{"formula": "YPbPS", "sg": "P4/mmm, #123", "case": "(001) in-plane biaxial strain of -1.2%", "xc": "PBE", "lattice constant a [Å]": 4.057, "lattice constant c [Å]": 5.853, "density [g/cm³]": 6.192, "mean distance to the nearest neighbour [Å]": 2.868, "shortest distance from S to its first shell of neighbours [Å]": 2.868, "longest distance from S to its first shell of neighbours [Å]": 2.927}
{"formula": "TiSi₅N₈", "sg": "Pm, #6", "xc": "PBEsol", "lattice constant a [Å]": 7.703, "lattice constant b [Å]": 2.949, "lattice constant c [Å]": 7.738, "density [g/cm³]": 3.240, "mean distance to the nearest neighbour [Å]": 1.745, "β of the conventional cell [°]": 118.9}
{"formula": "Li₂Mg₂CO", "sg": "R3m, #160", "case": "external pressure of 4.5 GPa", "xc": "PBEsol", "lattice constant a [Å]": 3.613, "lattice constant c [Å]": 17.06, "density [g/cm³]": 2.337, "mean distance to the nearest neighbour [Å]": 2.117, "shortest distance from C to its first shell of neighbours [Å]": 2.023, "longest distance from C to its first shell of neighbours [Å]": 2.170}
{"formula": "CuNi₂O₃", "sg": "C2/m, #12", "case": "uniaxial strain ∥ [001]: -1.6%", "xc": "PBEsol", "lattice constant a [Å]": 5.120, "lattice constant b [Å]": 8.841, "lattice constant c [Å]": 5.013, "density [g/cm³]": 7.150, "mean distance to the nearest neighbour [Å]": 1.994, "shortest distance from Ni to its first shell of neighbours [Å]": 1.982}
{"formula": "LuScSi₂O₇", "sg": "C2, #5", "case": "uniaxial strain ∥ [100]: -1.5%", "xc": "PBE", "lattice constant a [Å]": 6.563, "lattice constant b [Å]": 8.753, "lattice constant c [Å]": 4.765, "density [g/cm³]": 4.819, "mean distance to the nearest neighbour [Å]": 1.733, "shortest distance from Lu to its first shell of neighbours [Å]": 2.174}
{"formula": "GaAl₂N₃", "sg": "P3m1, #156", "case": "uniaxial strain ∥ [0001]: +2%", "xc": "PBEsol", "lattice constant a [Å]": 3.114, "lattice constant c [Å]": 7.803, "density [g/cm³]": 4.198, "mean distance to the nearest neighbour [Å]": 1.913, "shortest distance from Al to its first shell of neighbours [Å]": 1.906, "longest distance from Al to its first shell of neighbours [Å]": 1.921}
{"formula": "ZnSiCl6", "sg": "R-3", "xc": "r2SCAN", "lattice constant a [Å]": 5.946, "lattice constant c [Å]": 16.06, "density [g/cm³]": 3.102, "mean distance to the nearest neighbour [Å]": 2.258}
{"formula": "Na₂H₃CO₄F", "sg": "P2₁/m, #11", "xc": "r2SCAN", "lattice constant a [Å]": 5.019, "lattice constant b [Å]": 6.189, "lattice constant c [Å]": 7.105, "density [g/cm³]": 2.264, "mean distance to the nearest neighbour [Å]": 1.359, "β of the conventional cell [°]": 106.8}
{"formula": "rock-salt TiC", "sg": "Fm-3m", "observed": "a = 4.329 Å (NaCl (B1) type, stoichiometric composition), density = 4.92 g/cm³ (cubic, theoretical)", "xc": "PBEsol", "lattice constant a [Å]": 4.293, "density [g/cm³]": 5.025, "mean distance to the nearest neighbour [Å]": 2.147}
{"formula": "YCu₄Al₈", "sg": "I4/mmm, #139", "case": "(001) in-plane biaxial strain of +3%", "observed": "unstrained YCu4Al8 (CeMn4Al8 type, I4/mmm): a = 8.72, c = 5.16 Å", "xc": "PBEsol", "lattice constant a [Å]": 8.992, "lattice constant c [Å]": 5.017, "density [g/cm³]": 4.575, "mean distance to the nearest neighbour [Å]": 2.648, "shortest distance from Y to its first shell of neighbours [Å]": 3.135, "longest distance from Y to its first shell of neighbours [Å]": 3.418}
{"formula": "SnMoS₂Se₂", "sg": "P3m1, #156", "xc": "r2SCAN+rVV10", "lattice constant a [Å]": 3.448, "lattice constant c [Å]": 25.16, "density [g/cm³]": 5.598, "mean distance to the nearest neighbour [Å]": 2.559, "shortest distance from S to its first shell of neighbours [Å]": 2.469, "longest distance from S to its first shell of neighbours [Å]": 2.569}
{"formula": "Si3Ge2Sn", "sg": "P3m1", "case": "-1% uniaxial strain along [1-100]", "xc": "PBE", "lattice constant a [Å]": 4.031, "lattice constant c [Å]": 10.03, "density [g/cm³]": 4.070, "mean distance to the nearest neighbour [Å]": 2.447, "shortest distance from Ge to its first shell of neighbours [Å]": 2.402, "longest distance from Ge to its first shell of neighbours [Å]": 2.572}
{"formula": "MoAg", "sg": "Cmmm, #65", "case": "(001) in-plane biaxial strain of +0.8%", "xc": "PBEsol", "lattice constant a [Å]": 3.429, "lattice constant b [Å]": 4.048, "lattice constant c [Å]": 4.579, "density [g/cm³]": 10.65, "mean distance to the nearest neighbour [Å]": 2.653, "shortest distance from Mo to its first shell of neighbours [Å]": 2.653}
{"formula": "WAs₂", "sg": "C2/m, #12", "case": "uniaxial strain ∥ [100]: +1.5%", "observed": "WAs2 (C2/m): a = 9.079, b = 3.318, c = 7.692 Å (on the paper's own axes)", "xc": "PBE", "lattice constant a [Å]": 9.308, "lattice constant b [Å]": 3.342, "lattice constant c [Å]": 7.748, "density [g/cm³]": 10.56, "mean distance to the nearest neighbour [Å]": 2.584, "shortest distance from As to its first shell of neighbours [Å]": 2.504}
{"formula": "AgIn", "sg": "P3̄m1, #164", "case": "(0001) in-plane biaxial strain of +2%", "xc": "r2SCAN", "lattice constant a [Å]": 3.268, "lattice constant c [Å]": 9.325, "density [g/cm³]": 8.575, "mean distance to the nearest neighbour [Å]": 2.895, "shortest distance from Ag to its first shell of neighbours [Å]": 2.836, "longest distance from Ag to its first shell of neighbours [Å]": 3.268}
{"formula": "MgBeO₂", "sg": "P3m1, #156", "case": "uniaxial strain ∥ [11̄00]: +1%", "xc": "PBEsol", "lattice constant a [Å]": 3.026, "lattice constant c [Å]": 4.808, "density [g/cm³]": 2.867, "mean distance to the nearest neighbour [Å]": 1.716, "shortest distance from Be to its first shell of neighbours [Å]": 1.588, "longest distance from Be to its first shell of neighbours [Å]": 1.588}
{"formula": "Zn₂PbSn", "sg": "Pm, #6", "case": "(001) in-plane biaxial strain of +1%", "xc": "PBE", "lattice constant a [Å]": 4.198, "lattice constant b [Å]": 4.208, "lattice constant c [Å]": 5.613, "density [g/cm³]": 8.182, "mean distance to the nearest neighbour [Å]": 2.781, "shortest distance from Sn to its first shell of neighbours [Å]": 2.960}
{"formula": "PtNi₃Si₄", "sg": "Pm, #6", "case": "(010) in-plane biaxial strain of +1.2%", "xc": "PBE", "lattice constant a [Å]": 5.351, "lattice constant b [Å]": 3.372, "lattice constant c [Å]": 5.835, "density [g/cm³]": 7.626, "mean distance to the nearest neighbour [Å]": 2.331, "shortest distance from Ni to its first shell of neighbours [Å]": 2.273}
{"formula": "LiAg₂Al", "sg": "Fm3̄m, #225", "observed": "a = 6.316 Å (diffraction)", "xc": "PBEsol", "lattice constant a [Å]": 6.250, "density [g/cm³]": 6.792, "mean distance to the nearest neighbour [Å]": 2.706}
{"formula": "BiTaSe₄", "case": "2D slab, +1% in-plane uniaxial strain perpendicular to the shortest lattice vector", "xc": "PBE", "lattice constant a [Å]": 3.627, "lattice constant b [Å]": 6.939, "mean distance to the nearest neighbour [Å]": 2.640, "height between the outermost atoms [Å]": 3.458, "shortest distance from Ta to its first shell of neighbours [Å]": 2.507, "longest distance from Ta to its first shell of neighbours [Å]": 2.676}
{"formula": "Li2MgV3O8", "sg": "P31c", "xc": "PBE+U", "lattice constant a [Å]": 5.891, "lattice constant c [Å]": 9.745}
{"formula": "ZrWS₄", "sg": "P6̄m2, #187", "case": "(0001) in-plane biaxial strain of +2%", "xc": "PBE+D3(BJ)", "lattice constant a [Å]": 3.395, "lattice constant c [Å]": 11.98, "density [g/cm³]": 5.601, "mean distance to the nearest neighbour [Å]": 2.501, "shortest distance from S to its first shell of neighbours [Å]": 2.465, "longest distance from S to its first shell of neighbours [Å]": 2.536}
{"formula": "CdSn5S6", "sg": "Pm", "case": "+1.5% biaxial strain in the (010) plane", "xc": "r2SCAN+rVV10", "lattice constant a [Å]": 6.042, "lattice constant b [Å]": 3.970, "lattice constant c [Å]": 12.26, "density [g/cm³]": 5.138, "mean distance to the nearest neighbour [Å]": 2.621, "shortest distance from S to its first shell of neighbours [Å]": 2.563}
{"formula": "CoNiSi₄", "sg": "P4/mmm, #123", "xc": "PBE", "lattice constant a [Å]": 3.801, "lattice constant c [Å]": 5.390, "density [g/cm³]": 4.904, "mean distance to the nearest neighbour [Å]": 2.321, "shortest distance from Si to its first shell of neighbours [Å]": 2.316, "longest distance from Si to its first shell of neighbours [Å]": 2.741}